First-principles data

## Cs2In2(Te4O10)(TeO3)2 (P-1)
PBEsol results
mean atomic volume: 18 Å^3/atom
measured: volume = 17.95 Å³/atom (298 K, diffraction)

## C15 Al2Lu
r²SCAN+D4 results
mean atomic volume: 19 Å^3/atom

## cadmium telluromolybdate (CdMoTeO6) (P-421m)
HSE06 results
mean atomic volume: 15 Å^3/atom
measured: volume = 14.05 Å³/atom (diffraction)

## BaTe4O9 (C2/c)
r²SCAN+D4 results
mean atomic volume: 17 Å^3/atom
measured: volume = 16.88 Å³/atom (293 K, diffraction)